Q: What does DFT (r2SCAN) give for ScNi₄Au (F4̄3m)?
A: The formation energy per atom is -0.4 eV atom⁻¹.

Q: What does DFT (r2SCAN) give for cubic double perovskite Ba₂ZnReO₆?
A: The formation energy per atom is -2.4 eV atom⁻¹.

Task: estimate the DFT (r2SCAN) result for AuInCr4S8 (F-43m).
Answer: formation energy per atom -0.9 eV atom⁻¹

Task: estimate the DFT (r2SCAN) result for AlNbO₄ (P2/c).
Answer: formation energy per atom -3.1 eV atom⁻¹

Task: estimate the DFT (r2SCAN) result for GaPSeS₃ (P1).
Answer: formation energy per atom -0.5 eV atom⁻¹

Task: estimate the DFT (r2SCAN) result for AgGaOS (P2₁/c).
Answer: formation energy per atom -1.0 eV atom⁻¹

Task: estimate the r2SCAN+rVV10 result for Cd₂P₂Se₆ (R3̄).
Answer: formation energy per atom -0.4 eV atom⁻¹

When AlSb (F-43m) is measured, the formation enthalpy is -50.4 kJ/mol.
Q: What does r2SCAN+rVV10 give for AlSb (F4̄3m)?
A: The formation energy per atom is -0.2 eV atom⁻¹.

Q: What does DFT (r2SCAN) give for AuInGeS₃ (Cmcm)?
A: The formation energy per atom is -0.4 eV atom⁻¹.

Task: estimate the r2SCAN+U result for CaMoF5 (C2/c).
Answer: formation energy per atom -3.4 eV atom⁻¹

Q: What does DFT (r2SCAN) give for ThRu4P12 (Im-3)?
A: The formation energy per atom is -0.8 eV atom⁻¹.

Task: estimate the r2SCAN+U result for Sr₂NiRhO₆ (I4/m).
Answer: formation energy per atom -1.9 eV atom⁻¹

Task: estimate the r2SCAN+rVV10 result for Ge2SbSe3 (P21/m).
Answer: formation energy per atom -0.1 eV atom⁻¹

Q: What does DFT (r2SCAN) give for CaAg₂F₈ (P4/mcc)?
A: The formation energy per atom is -2.0 eV atom⁻¹.

Task: estimate the DFT (r2SCAN) result for Ta₃B₄ (Immm).
Answer: formation energy per atom -0.8 eV atom⁻¹

When Nb2C (Mo2C type, hexagonal, P63/mmc) is measured, the formation enthalpy is -190 kJ/mol (298 K).
Task: estimate the DFT (r2SCAN) result for β-Nb₂C.
Answer: formation energy per atom -0.6 eV atom⁻¹

Q: What does DFT (r2SCAN) give for BaMo₃Se₃ (P6₃/m)?
A: The formation energy per atom is -1.0 eV atom⁻¹.

Q: What does r2SCAN+rVV10 give for MgMnGa₄Se₈ (P4̄)?
A: The formation energy per atom is -0.8 eV atom⁻¹.

Task: estimate the DFT (r2SCAN) result for LiFeP (P4/nmm).
Answer: formation energy per atom -0.6 eV atom⁻¹

Q: What does r2SCAN+rVV10 give for GeTeSe (P2₁/m)?
A: The formation energy per atom is -0.1 eV atom⁻¹.

Task: estimate the DFT (r2SCAN) result for CrAs₂ (C2/m).
Answer: formation energy per atom -0.1 eV atom⁻¹

Task: estimate the DFT (r2SCAN) result for cubic RbCdF₃ (Pm3̄m).
Answer: formation energy per atom -2.7 eV atom⁻¹

Experimentally, Mg2V2O7 (phase not stated) has a formation enthalpy of -2842.2 kJ/mol (298 K).
Q: What does DFT (r2SCAN) give for alpha-Mg₂V₂O₇?
A: The formation energy per atom is -2.8 eV atom⁻¹.

Q: What does DFT (r2SCAN) give for Ag5SbS4 (Cmc21)?
A: The formation energy per atom is -0.2 eV atom⁻¹.